First-principles data

DFT (LDA) run on AgCdGaSe2Te in Cc (remark: doubtful: it includes the strain energy of another functional's geometry) finished: energy of mixing from AgCdGaTe3 and AgCdGaSe3 in the Cc structure = 10.71 meV/atom
DFT-PBEsol run on GeS5Sc6 in C2/m finished: elastic Debye temperature = 502.6 K
DFT-r2SCAN run on perovskite O3ScY, Re substituting for Sc, sublattice concentration 1/8 finished: substitution energy = 7.6 eV
HSE12 run on AgCuScY, (110)-oriented film, approximately 10 Å thick, with Lu on the outermost Y sites finished: work function = 3.6 eV
DFT-PBEsol run on CLa6Sb2, (111)-oriented film, ≈12-Å-thick layer with the outermost La substituted by Sm, indices in the ordered crystal's lattice basis finished: density of states within about 0.2 eV of the Fermi level = 3.513 states/eV per atom, spin polarisation near the Fermi level = 77.83 %, largest spin moment on one atom = 5.521 μB
WC run on AuCMn2 in R-3m, (11-20) surface, d_slab = 7.2 Å (remark: doubtful: it includes the strain energy of another functional's geometry) finished: surface energy = 2.4 J/m2
DFT-HSE06 run on Mg3Nb6O11 in P-3m1, Er substituting for Nb, 1 in 12 finished: calculated gap between filled and empty levels = 0.000 eV
DFT-r2SCAN run on BaCdOS in P6_3mc, (11-20) surface, d_slab = 4.2 Å finished: surface energy = 0.5 J/m2
DFT-r2SCAN run on Cd4SSe3 in Pmm2, Cl substituting for S, 1 in 4 finished: lattice constant a = 4.329 Å, lattice constant b = 8.646 Å, lattice constant c = 6.091 Å, mean distance from the doped site to its 4 nearest neighbours = 2.814 Å, change in volume per atom = 2.026 %
DFT-r2SCAN run on AsGa4N3 in Pm, neutral vacancy on the As sublattice (site 1 of 2), 32-atom simulation cell finished: mean outward shift of the defect site's first shell of neighbours = -0.360 Å, largest shift of a host atom = 0.784 Å
optB86b-vdW run on TaW2Mo in Imm2, (010) surface, 11.2 Å film (remark: doubtful: it includes the strain energy of another functional's geometry) finished: surface energy = 3.4 J/m2
DFT-r2SCAN run on Ca4PbTe5 in I4/mmm, (100) surface, 9.0 Å film finished: electron affinity = 3.1 eV
DFT-r2SCAN run on In2PdRh3Y2 in P3m1 finished: lattice constant a = 4.513 Å, lattice constant c = 8.860 Å
DFT-HSE06 run on Pb3Se4Sn in Cmmm finished: calculated gap between filled and empty levels = 0.111 eV
PET-OMAD-S (machine-learned potential) run on AlCo2Si2 in P-3m1, Au substituting for Al, sublattice concentration 1/6 finished: substitution energy = 2.1 eV
vdW-DF2 run on CoPt2Ni2Si4 in P3m1 finished: calculated band gap = 0.0 eV
PBEsol+SOC run on Co3Mn in I4/mmm (remark: doubtful) finished: net magnetic moment = 0.0 μB/atom; vs measured: Co0.75Mn0.25 (alloy, Fm-3m): saturation moment per atom 0.5 μB (magnetisation)
DFT-HSE06 run on Ge2Si9C in Cm, neutral Si vacancy (site 5 of 5), 36-atom cell finished: calculated gap between filled and empty levels = 0.000 eV
DFT-HSE06 run on CaIn2Pd4Sn in R-3m finished: formation energy = -0.8 eV/atom
DFT-PBEsol run on Mo2Ta5 in R-3m finished: density of states within about 0.2 eV of the Fermi level = 0.967 states/eV per atom
DFT-PBEsol run on ilmenite-type LiNbO3, Na substituting for Nb, sublattice concentration 1/8 finished: net spin moment of the cell = 4 μB, largest spin moment on one atom = 0.696 μB
DD-RSH-CAM run on N2SiZn in R3m finished: calculated widest gap near the Fermi level = 2.677 eV, calculated gap between filled and empty levels = 2.677 eV
DFT (LDA) run on GeMoSi in P4/nmm, (100) surface, d_slab = 8.5 Å (remark: doubtful: it includes the strain energy of another functional's geometry) finished: surface energy = 2.4 J/m2
PET-OMat-S (machine-learned potential) run on Fe5Ge3 in Im-3m finished: formation energy = 0.0 eV/atom